Calculated properties

| crystal | space group | system | theory | remark | volume [Å3/atom] | expt. |
|---|---|---|---|---|---|---|
| CoAuAgIn | I-4m2 | at 1.5 GPa | r2SCAN+rVV10 | doubtful | 16.6 | - |
| PtTaNbTe6 | Cm | (001) in-plane biaxial strain of +1.5% | rVV10 | - | 29.0 | - |
| Mg2CuAlSe4 | I-42m | - | GGA-PBEsol | - | 23.7 | - |
| AgNi3Cu3Al | R3m | - | MACE-MPA-0 (machine-learned potential) | - | 12.5 | - |
| Hf2ZrTiO8 | P-42m | (001) in-plane biaxial strain of +0.5% | MACE-MPA-0 (machine-learned potential) | - | 11.1 | - |
| Sr2HfNiO6 | P4/mmm | P4/mmm-ordered, unlike-pair fraction 33% | r2SCAN meta-GGA | - | 12.5 | - |
| B19 VPt | Pmma | - | TM | - | 13.9 | VPt (P4/mmm): volume = 14.08 Å³/atom (diffraction) |
| Pb2MgSn2S5 | R-3m | - | HSE06 hybrid DFT | - | 24.0 | - |
| Na3SiH7 | P4/mbm | - | r2SCAN meta-GGA | - | 10.2 | - |
| In3AlP2Sb2 | Amm2 | uniaxially strained by -2% along [100] | r2SCAN meta-GGA | - | 28.4 | - |
| PtTaF6 | C2/m | -2.4% biaxial strain in the (100) plane | r2SCAN+rVV10 | - | 14.3 | - |
| Mg2Sc6O | Fm-3m | at 6 GPa | MS-B86bl | - | 19.7 | - |
| C4H11NO2Te | Pmn2_1 | at 6 GPa | PET-OMAD-S+D3(BJ) (machine-learned potential) | - | 6.9 | - |
| Pd2Si5GeP4 | P1 | -4.5% uniaxial strain along [010] | GGA-PBEsol | - | 16.8 | - |
| LaSc3O6 | Imm2 | - | r2SCAN meta-GGA | - | 12.6 | - |
| BaVCoP2 | I-4m2 | at 1.5 GPa | GGA-PBEsol | - | 18.0 | - |
| Cd2V3O8 | C2/m | - | GGA-PBEsol | - | 11.5 | - |
| CdGeO3 (cadmium metagermanate) | R-3c | - | rSCAN | - | 10.4 | CdGeO3 (C2/c): volume = 12.98 Å³/atom (diffraction) |
| AlIrLi2 | I4/mmm | - | AM05 | - | 13.6 | - |
| Ti2TaMo5 | I4/mmm | - | EAM (force field) | - | 16.2 | - |
| Ti3Pd2PtIn3 | P-62m | uniaxially strained by +3.6% along [0001] | GGA-PBEsol | - | 17.4 | - |
| ScAl2Ga2N5 | C2 | - | MACE-MPA-0 (machine-learned potential) | - | 11.8 | - |
| Al2TiO5 (dialuminium titanium pentaoxide) | Pnnm | at 10 GPa | r2SCAN meta-GGA | - | 11.0 | - |
| PtPd2Al | Fmmm | - | PET-MAD-S 1.6 (machine-learned potential) | - | 14.7 | - |